First-principles data

PBE0 gives B19 TiPd (Pmma) a lattice constant a of 4.530 Å, a lattice constant b of 2.831 Å and a lattice constant c of 4.861 Å. In experiments on it, a = 4.55 Å (powder, X-ray diffraction, on the paper's own axes). r²SCAN gives SmCrO3 (Pnma) a lattice constant a of 5.526 Å, a lattice constant b of 7.638 Å and a lattice constant c of 5.343 Å. Experimentally, it has a = 5.501, b = 7.645, c = 5.368 Å (polycrystal, 295 K, powder X-ray diffraction, on the paper's own axes). vdW-DF3-opt2 predicts that eulytite (Bi4Si3O12) has a lattice constant a of 10.310 Å. Measurements on Bi4Si3O12 (I-43d) find a = 10.27 Å (eulytite). rVV10 gives Na3MoO4Cl (P4/nmm) a lattice constant a of 7.481 Å and a lattice constant c of 5.315 Å. Experimentally, it has a = 7.494, c = 5.341 Å (296 K, diffraction). HSE predicts that natrotantite (Na2Ta4O11) has a lattice constant a of 6.204 Å and a lattice constant c of 36.658 Å. In experiments on Na2Ta4O11 (R-3c), a = 6.198, c = 36.56 Å (293 K, diffraction). r2SCAN+D3 gives Gd5Si3 (P63/mcm) a lattice constant a of 8.568 Å and a lattice constant c of 6.307 Å. Measurements on Gd5Si3 (P63/mcm) find a = 8.513, c = 6.421 Å (diffraction). optB86b-vdW gives cervantite (SbO2) a lattice constant a of 5.495 Å, a lattice constant b of 4.861 Å and a lattice constant c of 11.863 Å. Experiment gives it a = 5.434, b = 4.809, c = 11.779 Å (single crystal, single-crystal X-ray diffraction, on the paper's own axes). SCAN gives Ba3InS4Cl (I4/mcm) a lattice constant a of 8.390 Å and a lattice constant c of 14.468 Å. Measurements on it find a = 8.361, c = 14.381 Å (296 K, diffraction). HSE predicts that orthorhombic PtSi has a lattice constant a of 5.774 Å, a lattice constant b of 3.431 Å and a lattice constant c of 6.028 Å. Experiment gives PtSi (Pnma) a = 5.595, b = 3.603, c = 5.932 Å (diffraction, on the paper's own axes). optB86b-vdW predicts that wurtzite ZnO has a lattice constant a of 3.251 Å and a lattice constant c of 5.254 Å. When ZnO (P63mc) is measured, a = 3.25, c = 5.21 Å. GGA-PBE predicts that orthorhombic Ba2SiO4 has a lattice constant a of 7.552 Å, a lattice constant b of 5.862 Å and a lattice constant c of 10.385 Å. In the lab, it shows a = 7.507, b = 5.811, c = 10.22 Å (powder XRD, on the paper's own axes). HSE gives L12 TaRh3 (Pm-3m) a lattice constant a of 3.844 Å. In the lab, TaRh3 (Pm-3m) shows a = 3.86 Å (diffraction). HSEsol predicts that Lu2O3 (Ia-3) has a lattice constant a of 10.305 Å. Experiment gives it a = 10.391 Å (X-ray powder diffraction). r2SCAN+rVV10 gives tetragonal Zn3P2 a lattice constant a of 7.998 Å and a lattice constant c of 11.288 Å. As measured, it has a = 8.113, c = 11.473 Å (tetragonal). revPBE+D3 predicts that Heusler Mn2VGa has a lattice constant a of 5.734 Å. In experiments on it, a = 6.095 Å (diffraction). rev-vdW-DF2 gives α-CdSO4 (Pmn21) a lattice constant a of 6.579 Å, a lattice constant b of 4.728 Å and a lattice constant c of 4.762 Å. Measurements on it find a = 6.558, b = 4.698, c = 4.719 Å (diffraction, on the paper's own axes).